Calculated properties

In experiments on InSe (R3m), the hole mass is 0.17 m_e (γ, along c, photoluminescence).
Task: estimate the optB88-vdW result for 3R-indium(II) selenide.
Answer: reciprocal of the direction-averaged inverse hole effective mass 0.114 m₀

Task: estimate the PET-OMat-S (machine-learned potential) result for a neutral missing Sb atom (next to 5 S and 1 Te) in a sheet of Sb₄S₃Te₃ (20-atom cell, from the pure elements).
Answer: formation enthalpy 1.68 eV

Q: What does PBEsol give for a neutral missing B atom in Be₂TaVB₂ (P-6m2) (24-atom cell)?
A: The mean density of states in a window of roughly ±0.4 eV centred on EF is 0.322 states/eV per atom.

Q: What does LAK give for a (110) slab of YAl₂N₃ (Cmc2₁) (15.0 Å film)?
A: The ionization potential (IP) is 3.93 eV.

Task: estimate the PBEsol result for a (11-20) slab of SnSi₃C₄ (P3m1) (8.0 Å film).
Answer: average nearest-neighbor distance 1.872 Å, film thickness measured between the outermost atomic centers 7.020 Å and shortest interatomic contact 1.761 Å

Q: What does HSE06 give for Sb₂SSeTe (P2₁/m)?
A: The theoretical band gap is 0.22 eV.

Q: What does r2SCAN+D3(BJ) give for P substituting for S (site 2 of 4) in InGa3S4 (P3m1) (1 in 16)?
A: The net spin magnetisation per cell is 1.001 μ_B and the largest atomic spin magnetic moment is 0.187 μ_B.

Task: estimate the PBEsol result for a neutral Li interstitial in Fe₂O₃ (diiron trioxide) (R-3c) (40-atom cell).
Answer: mean density of states in a window of roughly ±0.4 eV centred on EF 0.726 states/eV per atom, spin polarization around the Fermi energy -75.48 %, net spin magnetisation per cell 15 μ_B and largest atomic spin magnetic moment 0.819 μ_B

Q: What does PW91 give for NiCu₅ (C2/m)?
A: The theoretical band gap is 0.00 eV.

Experimentally, undoped LiO (P63/mmc) has an optical gap of 3.0 eV (powder, 295 K, UV/Vis diffuse reflectance).
Q: What does r2SCAN give for a neutral missing Li atom (site 1 of 2) in Föppl-structure dilithium peroxide (32-atom cell)?
A: The theoretical widest gap in the density of states around EF is 2.852 eV and the theoretical electronic gap between occupied and empty levels is 0.000 eV.

Task: estimate the LDA result for a Li-on-Au substitution in beta-Ti₃Au (Pm-3n) (1 in 8) (remark: doubtful: it includes the strain energy of another functional's geometry).
Answer: substitution energy 3.06 eV

Q: What does LDA give for a sheet of WSeTe (P-3m1) (4 layers)?
A: The ionization potential (IP) is 4.29 eV.

Task: estimate the HSE06@PBE result for a (001) slab of MgGeO₃ (magnesium metagermanate) (C2/m) (11.9 Å film).
Answer: E_vac − E_CBM 4.29 eV

When bulk C (Fd-3m) is measured, the smallest direct gap is 7.3 eV (ultraviolet reflectance with Kramers-Kronig analysis).
Task: estimate the r2SCAN result for the (110) surface of C (Fd-3m) (7.5 Å film, hydrogen-capped).
Answer: theoretical minimum direct energy gap 2.579 eV

Task: estimate the PET-OMat-S (machine-learned potential) result for Ta3Hf5Si8 (Pmm2).
Answer: volume per atom 17.1 Å³ per atom

Task: estimate the PBEsol result for a (001) slab of Ti₂Pd₃ (Cmcm) (9.1 Å film).
Answer: average nearest-neighbor distance 2.572 Å, film thickness measured between the outermost atomic centers 6.806 Å and shortest interatomic contact 2.555 Å

Q: What does TPSS give for a (11-20) slab of Cd₃Se₂Te (P3m1) (6.6 Å film)?
A: The ionization potential (IP) is 5.48 eV.

Q: What does PET-OMat-S (machine-learned potential) give for In₅GaAs₂P₄ (P1)?
A: The isotropic aggregate VP is 4.518 km s⁻¹, the S-wave velocity of the polycrystalline material is 2.548 km s⁻¹ and the θD from elastic constants is 283.3 K.

Q: What does PBEsol give for a neutral H interstitial in elemental silicon-III (32-atom cell, from the pure elements) (remark: doubtful: it includes the strain energy of another functional's geometry)?
A: The formation enthalpy is 0.49 eV.

Q: What does LAK give for a Br-on-S substitution (4-fold site) in Nb₄MnC₂S₄ (P2/m) (25% Br)?
A: The mean density of states in a window of roughly ±0.4 eV centred on EF is 0.279 states/eV per atom, the spin polarization around the Fermi energy is -1.84 %, the net spin magnetisation per cell is 4.723 μ_B and the largest atomic spin magnetic moment is 4.200 μ_B.

Task: estimate the PET-OMat-S (machine-learned potential) result for a Te-on-As substitution (next to 4 In) in In₅AlP₄As₂ (P3m1) (1 in 8).
Answer: substitution energy 0.07 eV

Task: estimate the SevenNet-l3i5 (machine-learned potential) result for a (110) slab of chalcopyrite silver selenogallate (8.4 Å film).
Answer: γ_surf 0.28 J/m²

Task: estimate the PBE+D3(BJ) result for TiW₂ReS₈ (Pmm2).
Answer: formation energy -0.90 eV per atom

When WC (P-6m2) is measured, the mean surface energy is 2.8 J/m².
Q: What does WC give for a (10-10) slab of WC (tungsten monocarbide) (P6₃/mmc) (12.6 Å film) (remark: doubtful: it includes the strain energy of another functional's geometry)?
A: The γ_surf is 2.76 J/m².

In the lab, SnO2 (P42/mnm) shows a volume of 11.92 Å³/atom (diffraction).
Task: estimate the PBE+D3(BJ) result for rutile SnO2 (P42/mnm).
Answer: volume per atom 12.6 Å³ per atom

Task: estimate the LDA result for ScAlN₂ (P-6m2).
Answer: formation energy -1.75 eV per atom

When Yb (Fm-3m) is measured, the work function is 2.5 eV (thermionic).
Q: What does LAK give for the (001) surface of fcc Yb (Fm-3m) (21.5 Å film)?
A: The vacuum work function is 2.65 eV.

Task: estimate the WC result for BaH₂GeO₄ (I-42d).
Answer: theoretical band gap 4.32 eV

Q: What does revPBE+D3(BJ) give for the (11-20) surface of Li2SnN2 (P-3m1) (9.8 Å film)?
A: The theoretical band gap is 0.77 eV.

Experiment gives CdI2 (P3m1) a volume of 35.47 Å³/atom (diffraction).
Q: What does CHGNet 0.3.0+D3(BJ) (machine-learned potential) give for 24H-cadmium diiodide?
A: The volume per atom is 35.8 Å³ per atom.

Q: What does RPBE give for Zr3ScN4 (Pm-3m)?
A: The mean density of states in a window of roughly ±0.4 eV centred on EF is 0.299 states/eV per atom.

Task: estimate the PBE result for a (11-20) slab of AgBiAsI (P3m1) (8.5 Å film).
Answer: average nearest-neighbor distance 2.745 Å, film thickness measured between the outermost atomic centers 7.812 Å and shortest interatomic contact 2.578 Å